First-principles data

Crystal	Space group	System	observed	Functional	Calculated lowest direct band-gap energy E_dir [eV]
KNaO	F-43m	at 10 GPa	-	GW (G₀W₀@PBE)	4.463
ordered Cs0.75Rb0.25Cl0.25I0.75	R-3m	+2% biaxial strain in the (10-10) plane, other dimensions held	-	HSE06@PBE	4.630
ordered BaSi0.5Ge0.5F6	C2/m	-	-	HSE06@PBE	8.534
Al2SiO5	Cmcm	-	Al2SiO5 (Pnma): band gap 9.1 eV (single crystal, XPS valence edge plus core-level electron energy loss onset)	PBEsol	5.586
ordered ZnSnP1.5As0.5	C2	-1% biaxial strain in the (010) plane	-	HSE06@PBE	1.401
rutile-type SiO2	-	+4.5% uniaxial strain along [110], other dimensions held	unstrained SiO2 (P42/mnm): optical gap 8.75 eV (single crystal, 290 K, optical absorption threshold)	GW (G₀W₀@PBE)	7.213
Y3GaN4	P3m1	at 4 GPa	-	GW (G₀W₀@PBE)	1.720
NaAgTa2O6	R3	-	-	GW (G₀W₀@PBE)	3.528
InS	I4/mcm	+1.5% uniaxial strain along [001], other dimensions held	unstrained InS (β, orthorhombic): smallest direct gap 2.58 eV	HSE06@PBE	0.855
liberite (Li2BeSiO4)	-	+2.25% uniaxial strain along [010], other dimensions held	-	HSE06@PBE	8.015
CdI2-type MgBr2	-	+0.5% biaxial strain in the (0001) plane	unstrained MgBr2 (P-3m1): band gap 8.2 eV	WC	4.190
ordered Ge0.25Si0.75	P3m1	+2.4% biaxial strain in the (0001) plane, other dimensions held	-	GFN1-xTB (tight binding)	0.518